Simulation summary

Within PBEsol+SOC, Al1 In1 Ra1 Te4 [I222] is found to have a calculated band gap of 1.0 eV.
Within HSE06, BaAgP [P-6m2] (-3% uniaxial strain along [0001]) is found to have a calculated band gap of 0.8 eV.
Within rev-vdW-DF2, Br2 Mg1 [P63mc] (at the lattice parameters of MgCl2) is found to have a calculated band gap of 4.7 eV. In experiments on unstrained Br2 Mg1 (P-3m1), the band gap is 8.2 eV.
Hg3 Pb1 S2 Te2 [Amm2] was studied in r²SCANh, where its calculated band gap equals 1.0 eV.
NiCuIn [F-43m] was studied in HSE06, where its calculated band gap equals 0.0 eV.
Within HSE06, Ga1 Mg6 Zn1 [I4/mmm] is found to have a calculated band gap of 0.0 eV.
Within PBE0, SnGe3Si6 [I-4m2] is found to have a calculated band gap of 1.5 eV.
Within mBEEF, Nb5 Ru1 [P4/mmm] ([100] axis strained uniaxially by -0.8%) is found to have a calculated band gap of 0.0 eV.
Within evGW0@r²SCAN, In2 N4 Sc1 Y1 [R-3m] is found to have a calculated band gap of 2.9 eV.
Within PBEsol+DMFT, Ba2 S2 Se2 V1 [I4/mmm] (at the lattice parameters of Ba2TaS2Se2) is found to have a calculated band gap of 0.0 eV.
Within HSE06, Co1 Rh2 Zn1 [P4/mmm] is found to have a calculated band gap of 0.0 eV.
Within LDA, NbMoCo6 [P4/mmm] is found to have a calculated band gap of 0.0 eV.
Ag1 In1 Ti1 Zn1 [P4mm] was studied in LAK, where its calculated band gap equals 0.0 eV.
As4 Cl4 Se3 Te1 [P1] was studied in HSE06+D3(BJ), where its calculated band gap equals 1.5 eV.
Within DD-PBE0, MgZnNa2F6 [Fm-3m] is found to have a calculated band gap of 11.3 eV.
Within r2SCAN, Al1 Cu1 Ga3 In1 O8 [R3m] is found to have a calculated band gap of 0.0 eV.
Pb3 Sn2 Te6 Zn1 [C2/m] was studied in PBEsol0+SOC, where its calculated band gap equals 0.7 eV.
Within HSE06, Al1 In1 Li2 S4 [I-42m] is found to have a calculated band gap of 3.4 eV.
As2 Rh2 S1 Se1 [P21] was studied in GW (G₀W₀@r²SCAN), where its calculated band gap equals 1.8 eV.
Within HSE12s, Si2 Ta3 W1 [Fmm2] is found to have a calculated band gap of 0.0 eV.
Ba1 O8 S1 Se1 Sr1 [P3m1] (biaxially strained by -1% in the (10-10) plane) was studied in HSE06, where its calculated band gap equals 6.2 eV.
Ag1 Al1 Se2 [P-4m2] (biaxially strained by +1.5% in the (001) plane) was studied in HSE06, where its calculated band gap equals 1.8 eV. Measurements on unstrained Ag1 Al1 Se2 (I-42d) find a band gap of 2.55 eV.
At2 Cl2 Cs2 Pb1 [I4/mmm] (under uniaxial strain of +2% in the [110] direction, other dimensions fixed) was studied in BEEF-vdW, where its calculated band gap equals 2.4 eV.
Ge1 Sc2 Si1 [Amm2] (+1.12% [010]/[001] shear strain) was studied in PBEsol, where its calculated band gap equals 0.0 eV.
Cd3 Se3 Te1 Zn1 [Pm] (-2.4% (010) biaxial strain, out-of-plane dimension fixed) was studied in HSE06, where its calculated band gap equals 1.8 eV.
Within HSE03, Co3 Ga1 Sc2 [R-3m] (under 10 GPa pressure) is found to have a calculated band gap of 0.0 eV.
Ba2 O2 Se1 Te1 Zn2 [P3m1] was studied in HSE06, where its calculated band gap equals 1.9 eV.
Au3 Se4 Ta1 [P-43m] was studied in TASK, where its calculated band gap equals 1.1 eV.
monoclinic NiP2 [C2/c] was studied in HSE06, where its calculated band gap equals 1.4 eV. Measurements on NiP2 (C2/c) find a band gap of 0.5 eV (monoclinic, polycrystal, thermal gap, extrapolated to 0 K, resistivity versus temperature).
F2 I1 Rb1 [P63/mmc] (at the lattice parameters of CsIF2) was studied in PBEsol, where its calculated band gap equals 2.3 eV.
Br2 Fr2 I3 P1 [Cm] was studied in PBE0, where its calculated band gap equals 3.5 eV.
Within HSE06, Al1 Ga1 N2 [P3m1] is found to have a calculated band gap of 4.2 eV.